First-principles data

Calculations on HfCo2 (space group Fd-3m, cubic) with DFT-LDA (remark: doubtful) yield a magnetization M of 0.03 Bohr magnetons per atom.
With revPBE, we obtain for FePt2Ni (space group P4/mmm, tetragonal) (shear strain of +1.5% between the [100] and [001] directions) a magnetization M of 1.20 Bohr magnetons per atom.
With DFT-LDA, we obtain for BaSrGe2O6 (space group P4/mmm, tetragonal) a mean density of states in a window of roughly ±0.2 eV centred on E_F of 0.032 states/eV per atom.
With GGA-PBE, we obtain for PrV2CSb (space group Cmcm) a ΔH_f of -0.28 eV/atom.
In the lab, TiP2S6 (Fdd2) shows a volume of 24.13 Å³/atom (diffraction). Calculations on TiP2S6 (space group Fdd2, orthorhombic) with GGA-PBEsol yield an average volume per atom of 25.7 Å3/atom.
With PW91, we obtain for indium (In) (space group Pm-3m, cubic) a mean density of states in a window of roughly ±0.2 eV centred on E_F of 0.578 states/eV per atom and an average band velocity magnitude at E_F of 12.84 10⁵ m/s.
Calculations on ScInB2O6 (space group R-3) (-2.4% uniaxial strain along [1-100]) with GGA-PBEsol yield an a-axis length of 4.735 Å, a lattice parameter c of 15.46 Å, a ρ_calc of 4.531 g/cc, a mean nearest-neighbor separation of 1.530 Å, a smallest first-neighbour distance of indium of 2.160 Å and a first-shell In bond distance (max.) of 2.185 Å.
Calculations on NiCoIn (space group P63/mmc) (at 4 GPa) with MACE-MPA-0 (machine-learned potential) yield an average volume per atom of 13.7 Å3/atom.
With SevenNet-0 (machine-learned potential), we obtain for Sr2NbSnO6 (space group P4/mmm, tetragonal) a bulk modulus B_0 of 140 GPa.
With GGA-PBE, we obtain for Mn6RuPtN2 (space group P4/mmm, tetragonal) (biaxial ε_∥ = -2%, (110) plane) (remark: doubtful) an a-axis length of 3.879 Å, a lattice parameter c of 7.599 Å, a ρ_calc of 9.504 g/cc, a mean nearest-neighbor separation of 2.067 Å, a smallest first-neighbour distance of nitrogen of 1.895 Å and a first-shell N bond distance (max.) of 1.944 Å.
As measured, Sc2Ni2Sn (P4/mbm) has a volume of 17.00 Å³/atom (diffraction). With PET-OMat-S (machine-learned potential), we obtain for Sc2Ni2Sn (space group P4/mbm, tetragonal) an average volume per atom of 17.1 Å3/atom.
Calculations on Lu2SiO5 (space group P21/c) (-2.25% biaxial strain in the (001) plane, other dimensions held) with GGA-PBE yield a hole effective mass (harmonic mean over directions) of 2.132 m_e and a mean biaxial stress (tension positive) of -9.430 GPa.
With DFT-LDA, we obtain for BiVS4 (space group P-6m2, hexagonal) (without spin polarization) (remark: doubtful) a mean density of states in a window of roughly ±0.4 eV centred on E_F of 0.725 states/eV per atom.
Calculations on PbFeO2 (space group P4/mmm, tetragonal) with GGA-PBE yield a D(E_F) of 1.136 states/eV per atom, an average band velocity magnitude at E_F of 1.601 10⁵ m/s, a DOS spin polarization near E_F of -87.72 % and a max. atomic spin moment m_s of 3.382 Bohr magnetons.
With DFT-LDA, we obtain for thoria (ThO2) (space group Fm-3m, cubic) (biaxial ε_∥ = +1%, (001) plane) (remark: doubtful) a hole effective mass (harmonic mean over directions) of 1.252 m_e.
In experiments on Ti (P63/mmc), the density is 4.5 g/cm³ (wire). In experiments on Ti (fcc, Fm-3m), a = 4.02 Å (film, nanostructure, nanocrystalline, initial growth stage, ion-beam sputtered). Calculations on fcc titanium with GGA-PBE yield a ρ_calc of 4.600 g/cc, a mean nearest-neighbor separation of 2.902 Å, an a-axis length of 4.104 Å and a ⟨d_NN⟩ (Ti site, 12-fold coordination) of 2.902 Å.